Formula	Space group	Case	Method	Remark	Result	observed
alpha-bismuth ferrite	-	-	DFT (PBEsol)	-	magnetic moment 0.00 μB/atom	BiFeO3 (perovskite): saturation moment per atom 0.01 μB (in a saturating field, 5 K, weak ferromagnetism of canted antiferromagnet, epitaxial film, SQUID magnetometry)
rock-salt HfC	Fm-3m	+3% biaxial strain in the (111) plane	HISS+SOC	-	lowest ω_opt(Γ) (< 0 if imaginary) 341.7 cm⁻¹	-
Br5ClRb2V2	No. 38	-	BLYP+U	not the ground state	magnetic moment 0.60 μB/atom	-
Cd2Sn2AsSb3	C2	+1.5% uniaxial strain along [100]	GAM	-	calculated band gap E_g 0.00 eV	-
intermetallic SrAg2GaSn	No. 44	-	DFT (r2SCAN)	-	intrinsic resistivity at 300 K 37.3 uOhm cm	-
intermetallic AgCu2Al	No. 123	-	DFT (r2SCAN)	-	lowest ω_opt(Γ) (< 0 if imaginary) 93.32 cm⁻¹	-
GST124	No. 160	+1% biaxial strain in the (0001) plane	rVV10	-	ΔE vs. the undeformed cell 1.370 meV per atom; average in-plane stress (tensile positive) 0.654 GPa	-
intermetallic HfZr3Pd2	No. 99	-	r2SCAN+SOC	-	formation enthalpy -0.51 eV atom⁻¹	-
YAl3O6 (yttrium aluminum oxide)	No. 146	+1.5% uniaxial strain along [0001]	DFT (r2SCAN)	-	mean strain normal to the load axis -0.253 %	-
KZn2BO3Cl2	R32	+1.5% biaxial strain in the (0001) plane, other dimensions held	SevenNet-l3i5 (machine-learned potential)	without LO-TO splitting	maximum zone-center phonon frequency (no LO-TO splitting) 1182 cm⁻¹	-
AsCl5Fr2	No. 107	+1.5% biaxial strain in the (001) plane, other dimensions held	DFT (r2SCAN)	without LO-TO splitting	maximum zone-center phonon frequency (no LO-TO splitting) 365 cm⁻¹	-
YScB4	P6/mmm	-	OFR2	-	formation enthalpy -0.76 eV atom⁻¹	-
intermetallic HfVW2	No. 216	-	SOGGA	-	average volume per atom 15.9 Å³/atom	-
intermetallic NiPtAl2	No. 123	-	PBEsol+DMFT	-	largest long-lived d-shell local moment in the paramagnetic state 0.070 μB; maximum equal-time d-shell moment 0.948 μB; quasiparticle mass enhancement factor m*/m_b 1.131	-
Al3Cu3S2Se4	No. 8	-	DFT (r2SCAN)	-	ω_max(Γ) of the simulation cell 499.2 cm⁻¹; mixing energy relative to CuAlSe2 and CuAlS2 in the P3m1 structure 3.082 meV per atom	-
Pb6ZnTe7 (lead zinc telluride)	No. 139	-	HISS+SOC	-	calculated band gap E_g 0.40 eV	-
AlMnSi	No. 131	-	HSE12s	-	average DOS within approximately ±0.2 eV of the Fermi level 0.334 states/eV per atom; spin polarization near the Fermi level 4.26 %; highest spin magnetic moment among all atomic sites 3.883 μB	-
C3GeSi4	No. 121	-	DFT (r2SCAN)	without LO-TO splitting	maximum zone-center phonon frequency (no LO-TO splitting) 733 cm⁻¹	-
Mg5S4Se	I4/mmm	-	DFT (PBEsol)	-	calculated band gap E_g 2.49 eV	-
8H-silicon carbide	-	at 7.5 GPa	DFT (r2SCAN)	-	average volume per atom 10.0 Å³/atom	SiC (8-layer polytype, P63mc) at ambient pressure: volume 10.34 Å³/atom (diffraction)
Bi2PS	No. 166	-	PET-MAD-S 1.6 (machine-learned potential)	doubtful: it relaxed to a cell whose proportions differ from the given one's by over 8%	formation enthalpy -0.03 eV atom⁻¹	-
intermetallic Ta3Pd	No. 65	-	DFT (r2SCAN)	-	average DOS within approximately ±0.2 eV of the Fermi level 0.931 states/eV per atom; average band velocity magnitude at E_F 4.154 10⁵ m/s; Drude ħω_p (rms average over x, y and z) 5.779 eV; direction-averaged ρλ 7.856 10⁻¹⁶ Ω m²	-
CoPdSi2 (cobalt palladium silicide)	No. 26	-	optB86b-vdW	-	calculated band gap E_g 0.00 eV	-
PbBrI	R-3m	+2% biaxial strain in the (0001) plane, other dimensions held	DFT-LDA	-	lowest ω_opt(Γ) (< 0 if imaginary) 15.72 cm⁻¹	-